Benchmark for orthorhombic CaBi2Nb2O9

Band gap. Calculations give 4.43 eV with DD-r2SCANH with spin-orbit coupling, 3.21 eV with r2SCAN, 4.02 eV with HSE06 and 3.17 eV with r2SCAN+rVV10. Experiment gives 3.46 eV (powder, UV-visible absorption edge).